First-principles data

compound  symmetry  system  method  remark  result  measured
stannite Cu2ZnSnS4  -  -  HSE03  -  calculated smallest direct gap 1.101 eV  -
SrRh4P3  P4/mmm  -  optB86b-vdW  -  calculated band gap 0.00 eV  -
Ag2GeS3  Cmc21  biaxial ε_∥ = +1.6%, (100) plane  SevenNet-l3i5 (machine-learned potential)  -  volume 23.2 Å³/atom  unstrained Ag2GeS3 (Cmc21): volume 22.06 Å³/atom (diffraction)
C7H6ClN3O4S2  P1  -  r²SCAN+D3(BJ)  -  volume 11.2 Å³/atom  volume 11.34 Å³/atom (130 K, diffraction)
Mo5W4Al  P4/mmm  -  SevenNet-l3i5 (machine-learned potential)  -  shear modulus (Hill average) 63.36 GPa; Young's modulus (Hill average) 175.0 GPa; elastic constant C11 340.7 GPa; elastic constant C12 209.0 GPa; elastic constant C13 202.4 GPa; elastic constant C33 299.1 GPa  -
TaSiC2  Pmm2  -  MS2  -  formation energy 0.52 eV/atom  -
MnFe4Pt3Co4  Pmmm  -  r2SCAN  -  longitudinal speed of sound in a polycrystal 4.752 km/s; transverse speed of sound in a polycrystal 2.271 km/s; elastic Debye temperature 324.6 K  -
Co3Ni2  P4/mmm  -  r2SCAN  -  net magnetic moment 1.37 μB/atom  Co0.6Ni0.4 (alloy, Fm-3m): saturation moment per atom 1.33 μB
Ni2S3  R-3  -  HSE06  -  calculated band gap 0.00 eV  -
UFeAl  P-62m  -  r2SCAN  doubtful  net magnetic moment 0.21 μB/atom  -
Ni5Cu2  Immm  -  EAM (force field)  -  volume 11.2 Å³/atom  -
Fe2CoMn3  P2/m  at a pressure of 8 GPa  HSE12s  -  density of states within about 0.4 eV of the Fermi level 0.329 states/eV per atom; largest spin moment on one atom 3.814 μB  -